Hf₂Si₃C₃Sn₂ [R3m]; DFT (LDA); formation energy 0.25 eV/atom
rock-salt indium nitride; DFT (PBE); volume 13.0 Å³/atom; vs experiment: InN (P63mc): volume 15.39 Å³/atom (diffraction)
NiSr₂F₆ [Cmce]; DFT (r2SCAN); largest spin moment on one atom 1.770 μB
Co3Ni3PdZn [P4mm], -1% biaxial strain in the (110) plane; DFT (PBEsol); strain normal to the (110) plane 1.208 %
HfSiCSn [P3m1]; rVV10; formation energy 0.39 eV/atom
rhombohedral graphite (carbon) [R-3m], (0001) plane strained biaxially by +1.5%, remaining dimensions unchanged; rev-vdW-DF2 (remark: without LO-TO splitting); highest zone-center phonon frequency 1465 cm-1; vs experiment: unstrained C (diamond, Fd-3m): highest zone-centre phonon 1333 cm⁻¹ (single crystal, confocal micro-Raman)
Mg₂Ca₂OF₆ [Pmmn], biaxial ε_∥ = +1%, (001) plane; MACE-MPA-0 (machine-learned potential); energy relative to the unstrained cell 1.135 meV/atom; mean in-plane stress, positive in tension 1.375 GPa
Ge₂Si [I-4m2]; DFT (LDA); lowest optical phonon at the zone centre (negative if imaginary) 79.97 cm⁻¹
magnesium telluride (MgTe) [Fm-3m]; WC; calculated smallest direct gap 2.265 eV; vs experiment: MgTe (F-43m): band gap 3.6 eV
NiYC₂ [Amm2], biaxial ε_∥ = -1%, (001) plane; DFT (r2SCAN); calculated band gap 0.00 eV
Zn2CdO3 [Cmc21]; DFT (PBEsol); calculated smallest direct gap 0.183 eV
Sn₂ScKO₆ [Amm2], at a pressure of 4 GPa; DFT (r2SCAN); lattice constant a 7.993 Å; lattice constant b 5.593 Å; lattice constant c 5.785 Å; density 5.361 g/cm³; mean distance to the nearest neighbour 2.082 Å; shortest distance from Sc to its first shell of neighbours 2.021 Å
FeCrLi₂O₄ [I-4m2]; DFT (PBEsol); density of states within about 0.2 eV of the Fermi level 0.596 states/eV per atom; spin polarisation near the Fermi level -14.41 %; largest spin moment on one atom 3.588 μB
InAgAsCl [I2₁2₁2₁], (001) plane strained biaxially by +2%, remaining dimensions unchanged; DFT (PBE); calculated smallest direct gap 0.439 eV
TiFe6Si6 [Cmmm]; DFT (PBEsol); net magnetic moment 0.00 μB/atom
arsenic monosulfide (AsS) [P6₃/mmc]; r2SCAN+D3(BJ); density of states within about 0.2 eV of the Fermi level 0.434 states/eV per atom; mean Fermi velocity 9.415 10⁵ m/s; energy relative to the P21/c structure 516.3 meV/atom
Zn₃SeTe₂ [I-4m2], [001] axis strained uniaxially by +1.2%; DFT (PBEsol) (remark: without LO-TO splitting); highest zone-center phonon frequency 206 cm-1
RuCoGeAl [P4mm]; DFT (PBE); density of states within about 0.2 eV of the Fermi level 0.359 states/eV per atom; mean Fermi velocity 4.191 10⁵ m/s; spin polarisation near the Fermi level 11.00 %; largest spin moment on one atom 0.462 μB
V₂RuHfS₈ [P2/m]; DFT (LDA); volume 16.5 Å³/atom
ordered Sc₀.₅In₀.₅N [C2/m], +1.5% [001]/[010] shear strain; HSEsol; calculated band gap 2.53 eV
CrLi₅Na₃O₆ [P6₃cm]; PBE+U; formation energy -1.95 eV/atom
ordered Mg₀.₅Zn₀.₅Ag₃ [P4/mmm]; DFT (r2SCAN); volume 16.9 Å³/atom
MoYSi [P4/nmm], in the YMnSi lattice; DFT (PBEsol); density of states within about 0.2 eV of the Fermi level 0.888 states/eV per atom
ordered InP₀.₆₂₅As₀.₃₇₅ [Pm]; GFN1-xTB (tight binding); bulk modulus 62 GPa